monoclinic Ag3SF2 (C2/m) by PBEsol → electronic density of states near the Fermi level (within about 0.4 eV) 0.264 states/eV per atom
monoclinic Cu2ZnO4 (C2/c), neutral antisite Zn on the Cu sublattice, supercell size: 28 atoms, reference: pure elements by PBEsol (remark: doubtful: it relaxed to a cell whose proportions differ from the given one's by over 8%) → formation enthalpy -0.25 eV
rhombohedral Mg2PbMnO6 (R3) by LDA+U → calculated widest DOS gap near the Fermi level E_F 1.551 eV, calculated energy separation between the highest filled and lowest empty states 1.551 eV
tetragonal ZrTiSn (P4/nmm) by HSEsol → electronic density of states near the Fermi level (within about 0.4 eV) 0.678 states/eV per atom
rhombohedral KLuO2 (R-3m), neutral Lu-site vacancy, supercell size: 28 atoms, reference: pure elements by r²SCAN → formation enthalpy 13.20 eV
cubic Cr2Al3 (P4132) by mBEEF → electronic density of states near the Fermi level (within about 0.4 eV) 0.718 states/eV per atom
tetragonal TiAgCuAl(110) surface (P4mm), 6.0 Å thick film by TM → workfunction 4.27 eV
tetragonal La2Ag3Zn4In (P-4m2), neutral Ag-site vacancy (4-fold site), supercell size: 30 atoms, reference: pure elements by HSE06 (remark: doubtful: it includes the strain energy of another functional's geometry) → formation enthalpy 1.04 eV
monoclinic Ti3VC2N2(010) surface (Cm), 4.5 Å thick film by HSE06 → electronic density of states near the Fermi level (within about 0.2 eV) 0.283 states/eV per atom
monoclinic La5Ag4 (C2/m) by r²SCAN → electronic density of states near the Fermi level (within about 0.2 eV) 1.163 states/eV per atom
NiAs-type ScTe (P63/mmc), W substituting for Sc, 25% W by WC → electronic density of states near the Fermi level (within about 0.4 eV) 0.793 states/eV per atom
PtV2S6, Ti substituting for V in a sheet, 1 in 6 by r²SCAN (remark: doubtful) → workfunction 5.87 eV
monoclinic TiSi3C4(010) surface (Cm), 6.3 Å thick film by HSE06 → EA 3.34 eV
orthorhombic Sc3As2S(010) surface (Immm), 5.3 Å thick film by HSE06 (remark: doubtful: it includes the strain energy of another functional's geometry) → specific surface energy 0.68 J/m^2
SrPd2Sb (Pnma), (100) surface, 3.9 Å film by PBEsol → specific surface energy 0.97 J/m^2
triclinic CdGe2O5(010) surface (P-1), 9.9 Å thick film by LDA → calculated minimum direct band gap 1.546 eV
monoclinic CoPd (P21/m) by PBEsol → electronic density of states near the Fermi level (within about 0.4 eV) 1.068 states/eV per atom, near-E_F spin polarization -72.26 %, largest local spin magnetic moment μ_spin 1.893 Bohr magnetons [measured: Co0.5Pd0.5 (alloy, Fm-3m): ordered moment = 1.97 μB (for Co, magnetic diffuse neutron scattering)]
tetragonal Sr8Ag(001) surface (I4/mmm), 8.8 Å thick film by PBEsol (remark: doubtful: the k-mesh, or the interpolation on it, may be too coarse) → workfunction 2.65 eV
monoclinic Pb2HgSnTe3Se (Pm) by r²SCAN → E_f -0.36 eV atom⁻¹
trigonal Mg2B(11-20) surface (P-3m1), 7.8 Å thick film by rVV10 (remark: doubtful: it includes the strain energy of another functional's geometry) → specific surface energy 1.17 J/m^2
LaYBi2 (R-3m) by HSE06 → electronic density of states near the Fermi level (within about 0.4 eV) 0.106 states/eV per atom
trigonal CdI2 (cadmium iodide) (P-3m1), two-dimensional crystal, 2-layer stack by r2SCAN+D3(BJ) → EA 3.81 eV
AgAu3Sn (C2/c), neutral Au-on-Sn antisite, 30-atom cell, from the pure elements by PBEsol → formation enthalpy 0.35 eV
Mn2CoB2 (Cmmm), Al substituting for Co, 1 in 6 by HSE06 → substitution energy -0.01 eV
rhombohedral SiGe (R3) by HSE06 → calculated widest DOS gap near the Fermi level E_F 0.931 eV, calculated energy separation between the highest filled and lowest empty states 0.931 eV [measured: Si0.5Ge0.5 (alloy, amorphous): optical gap = 1.45 eV (film, hydrogenated a-Si,Ge:H, about 50 at.% Ge, glow discharge, Tauc plot)]
orthorhombic CaAg2Sn (Pmmn) by r²SCAN (remark: doubtful: it relaxed to a cell whose proportions differ from the given one's by over 8%; without LO-TO splitting) → highest phonon wavenumber at q = 0 (without LO–TO splitting) 181 cm^-1
orthorhombic Sr2Zn3O5 (Immm) by r2SCAN+D3(BJ) → cell volume per atom 12.7 Å^3/atom
monoclinic RbHgBr3(001) surface (C2/m), 5.1 Å thick film by PBEsol → calculated band gap E_g 2.88 eV
tetragonal Hf9In2Ga25 (I4/mmm), distant pair by r²SCAN → electronic density of states near the Fermi level (within about 0.4 eV) 0.254 states/eV per atom, defect–defect interaction energy (negative if attractive) 0.016 eV
MnBiAsO5 (P-1), Ni substituting for Mn, 1 in 4 by SCAN+rVV10 → total magnetic moment per cell 3 Bohr magnetons, largest local spin magnetic moment μ_spin 4.522 Bohr magnetons
rhombohedral La4Ti3O12 (R-3), substitutional Mo on the Ti site (site 2 of 2), substitution level 1/6 by r2SCAN+rVV10 → substitution energy 4.63 eV
hexagonal Sc6MnBi2 (P-62m), substitutional Si on the Bi site, doped with 25% silicon by r²SCAN → electronic density of states near the Fermi level (within about 0.4 eV) 0.514 states/eV per atom, near-E_F spin polarization 10.62 %, total magnetic moment per cell 2.334 Bohr magnetons, largest local spin magnetic moment μ_spin 3.569 Bohr magnetons